[GGA-PBE] Sb2NAs (P-4m2): density of states within about 0.2 eV of the Fermi level = 0.263 states/eV per atom, mean Fermi velocity = 4.482 10⁵ m/s
[SevenNet-0 (machine-learned potential)] Rb2PtC2 (P-3m1): shear modulus (Hill average) = 11.73 GPa, Young's modulus (Hill average) = 30.85 GPa, elastic constant C11 = 31.61 GPa, elastic constant C12 = 14.20 GPa, elastic constant C13 = 4.43 GPa, elastic constant C33 = 198.8 GPa
[SevenNet-0 (machine-learned potential)] Ba3 O9 Sn1 Ti2 (Cmmm, no. 65) (remark: without LO-TO splitting): highest zone-center phonon frequency = 678 cm⁻¹
[revPBE] MnTe (P63/mmc) (remark: doubtful: it relaxed to a cell whose proportions differ from the given one's by over 8%): volume = 23.9 Å³ per atom [expt.: MnTe (Fm-3m): volume = 26.73 Å³/atom (diffraction)]
[WC] orthorhombic tridymite (SiO₂) (C222₁, no. 20), -0.75% [100] uniaxial strain: volume = 13.9 Å³ per atom [expt.: unstrained SiO2 (C2221): volume = 15.08 Å³/atom (diffraction)]
[LDA] tetragonal CaTiO₃ perovskite: density = 4.192 g/cm³, mean distance to the nearest neighbour = 2.018 Å, lattice constant a = 5.287 Å, lattice constant c = 7.707 Å, mean distance from the Ca site to its 12 nearest neighbours = 2.685 Å [expt.: a = 5.498, c = 7.783 Å (298 K, diffraction); CaTiO3 (perovskite, Pnma): density = 3.98 g/cm³]
[r²SCAN] B31 NiSi, uniaxial [001] strain of +2.4%, laterally clamped: density of states within about 0.2 eV of the Fermi level = 0.283 states/eV per atom, energy relative to the unstrained cell = 5.058 meV/atom, uniaxial stress, positive in tension = 5.452 GPa
[GGA-PBE] Ga2AlSb3 (I-4m2): shear modulus (Hill average) = 29.11 GPa, Young's modulus (Hill average) = 71.94 GPa, elastic constant C11 = 88.03 GPa, elastic constant C12 = 15.97 GPa, elastic constant C13 = 31.67 GPa
[GW (G₀W₀@PBE)] O2 Sn1 (P4₂/nmc, no. 137): calculated band gap = 1.93 eV [expt.: O2 Sn1 (phase not stated): band gap = 3.6 eV (macroscopic bulk)]
[GFN1-xTB (tight binding)] Mo1 S2 Se2 W1 (P6̄m2, no. 187) (remark: doubtful: it relaxed to a cell whose proportions differ from the given one's by over 8%; without LO-TO splitting): highest zone-center phonon frequency = 398 cm⁻¹
[HSEsol] Ge1 In2 O7 Si1 (Cm, no. 8), in the Y₂SiGeO₇ lattice: calculated band gap = 3.36 eV
[GGA-PBE] AlInB2Sb4 (P-4m2), +2% biaxial strain in the (110) plane, other dimensions held: mean distance to the nearest neighbour = 2.501 Å, shortest distance from In to its first shell of neighbours = 2.831 Å, longest distance from In to its first shell of neighbours = 2.833 Å